| compound | space group | case | experimental value | theory | computed energy gap [eV] |
|---|---|---|---|---|---|
| La2OCl | R-3m | - | - | HSE | 0.00 |
| As₂In₃P | I4/mmm | - | As2In3P (alloy, F-43m): band gap 0.7 eV (0 K, transmission edge and photoluminescence) | r²SCAN | 0.00 |
| Ga₄La | I4/mmm | - | - | HSE | 0.00 |
| BaCa₂LiSr | P4/mmm | lattice parameters set to BaSrCa₂Cu values | - | HSE12 | 0.00 |
| ordered PtSe₀.₅S₀.₅ | Fmmm | -2.25% [100] uniaxial strain, lateral dimensions fixed | - | DD-r2SCANH | 0.99 |
| Br₆CaCdInNa | R3 | - | - | r2SCANh | 3.36 |
| Al₃As₆Ga₄P | R3m | - | - | DD-r2SCANH | 1.88 |
| BaMgO₂ | P4/nmm | - | - | GGA-PBEsol | 2.67 |
| Cs2LaAgBr6 | Fm-3m | - | - | revPBE0 | 5.50 |
| Fe₅Hf | F4̄3m | +3.6% [110] uniaxial strain, lateral dimensions fixed | - | HSE | 0.00 |
| B4AlSb3As2 | Imm2 | - | - | WC | 0.00 |
| CoPtSi₄ | P4/mmm | - | - | HISS+SOC | 0.00 |
| Al₂GaZr | P4/mmm | - | - | TPSS | 0.00 |
| C₃HfZr₂ | Immm | - | - | LDA | 0.00 |
| S₂Sn | R3̄m | biaxially strained by +1.6% in the (0001) plane | S2Sn (P-3m1): band gap 2.28 eV (single crystal, p-type, halogen-free vapor transport, 5% excess sulfur) | N12-SX | 2.16 |
| Br₄GaI₂MgTl | C2 | - | - | MS2 | 2.13 |
| Al₃CuTi₂W₂ | P4mm | - | - | GGA-PBEsol | 0.00 |
| Nb₂Ti | Fd3̄m | - | - | TPSS | 0.00 |
| ordered In₀.₅Ga₀.₂₅Al₀.₂₅N | P3m1 | lattice parameters set to Sc₂GaAlN₄ values | - | HSE | 1.80 |
| TiSn3C4 | P3m1 | - | - | LC-ωPBE | 5.99 |
| Al4Te3SeAt4 | P1 | at 2 GPa | - | GGA-PBEsol | 1.01 |
| Al₂Ga₃InSb₆ | P3m1 | - | - | M05-2X | 2.93 |
| Hf2WPt | Fm-3m | - | - | r²SCAN | 0.00 |
| C₂GePb₃ | Imm2 | - | - | HSEsol+SOC | 0.00 |